Simulation summary

compound	space group	case	theory	remark	result	observed
Ca2Ni7	R-3m	-	r2SCAN meta-GGA	-	density 6.51 g cm⁻³; energy relative to competing phases -2 meV per atom; cohesive energy 4.19 eV per atom; N(EF) 0.71 per eV per atom	-
Co2O2(SO4)·2H2O	I-4	-	r2SCAN+rVV10	-	computed band gap 2.23 eV	-
KTlO	C2/m	-	rev-vdW-DF2	-	density 6.14 g cm⁻³; energy relative to competing phases -79 meV per atom	-
CsNaHfTe3	No. 15	-	r2SCAN+rVV10	-	incompressibility 21 GPa	-
Rb2Nb3Re3Te6	P-6	-	r2SCAN meta-GGA	-	density 7.24 g cm⁻³; energy relative to competing phases 36 meV per atom; cohesive energy 4.64 eV per atom	-
Co5Be4As	No. 166	-	r2SCAN meta-GGA	-	mean atomic volume 9.2 Å³/atom	-
K3TaSe5	No. 4	no spin	r2SCAN+rVV10	-	mean atomic volume 27.6 Å³/atom	-
BaGdCuTe2Se	No. 63	-	r2SCAN meta-GGA	-	ΔEf -1.59 eV per atom	-
Co2CrBr6	Pnnm	-	r2SCAN+U	-	density 4.66 g cm⁻³; energy relative to competing phases 63 meV per atom	-
Cr2O5	C2/c	-	r2SCAN meta-GGA	-	mean atomic volume 12.4 Å³/atom	-
Gd4Pd9Sn3	No. 221	-	r2SCAN meta-GGA	the magnetic order is undecided	max. atomic moment 7.05 μ_B; saturation magnetization 0.55 T; absolute spin polarisation at the Fermi level 1 %	-
Ni(NH3)2I2	No. 12	-	r2SCAN+rVV10	-	ΔEf -0.44 eV per atom	Ni(NH3)2I2 (phase not stated): formation enthalpy = -350 kJ/mol (single crystal)
CsFeF4	No. 88	-	r2SCAN+U	-	mean atomic volume 20.4 Å³/atom	-
CrVO4-type FeVO4	-	-	r2SCAN meta-GGA	-	mean atomic volume 11.8 Å³/atom	volume = 11.86 Å³/atom (diffraction)
Hg2Pd2Se3S	No. 1	-	vdW-DF-cx	-	total magnetic moment per atom 0.00 Bohr magnetons per atom	-
Ag3FeSc3RhO9	No. 25	-	r2SCAN+U	-	max. atomic moment 3.73 μ_B; saturation magnetization 0.00 T; energy change from FM to the most stable non-FM ordering -277 meV per magnetic atom	-
rhombohedral perovskite LaNiO3	-	-	r2SCAN+U	-	max. atomic moment 1.19 μ_B; saturation magnetization 0.20 T; absolute spin polarisation at the Fermi level 100 %; energy change from FM to the most stable non-FM ordering 36 meV per magnetic atom	-
CuFeCl6	No. 146	-	HSE06 hybrid DFT	-	HSE06 band gap 1.79 eV	-
BaMgB2O5	No. 5	-	GW (G0W0 from r2SCAN)	-	computed band gap 7.43 eV	-
Ag2CuVTe4	No. 111	-	r2SCAN meta-GGA	-	mean atomic volume 30.2 Å³/atom	-
Ca2AsN3	No. 36	-	r2SCAN+rVV10	-	total magnetic moment per atom 0.00 Bohr magnetons per atom	-
Cs3NaS	No. 194	-	DFT (PBE)	-	total magnetic moment per atom 0.00 Bohr magnetons per atom	-
YFeGeSi	No. 63	-	r2SCAN meta-GGA	-	ΔEf -0.58 eV per atom	-
Cd2TeI2	No. 156	-	r2SCAN+rVV10	-	mean atomic volume 35.5 Å³/atom	-
Cs2AuBi	Cmme	-	r2SCAN+rVV10	-	density 6.37 g cm⁻³; energy relative to competing phases 27 meV per atom; cohesive energy 2.49 eV per atom	-
LaTaO4	No. 15	-	DFT (PBE)	-	total magnetic moment per atom 0.00 Bohr magnetons per atom	-
Na5CoO2(CO3)	No. 25	-	r2SCAN meta-GGA	-	mean atomic volume 14.7 Å³/atom	-
Pa2VO6	No. 15	-	r2SCAN meta-GGA	-	computed lowest direct bandgap 0.16 eV	-
BeVF4	Cmcm	-	r2SCAN+U	-	total magnetic moment per atom 0.00 Bohr magnetons per atom	-
FeTaV2O8	No. 8	-	r2SCAN+U	-	mean atomic volume 12.2 Å³/atom	-
antiperovskite Co3ZnC	-	-	r2SCAN meta-GGA	-	total magnetic moment per atom 0.00 Bohr magnetons per atom	-
EuAlH5	No. 71	-	r2SCAN meta-GGA	-	density 4.38 g cm⁻³; energy relative to competing phases 66 meV per atom; cohesive energy 2.83 eV per atom	-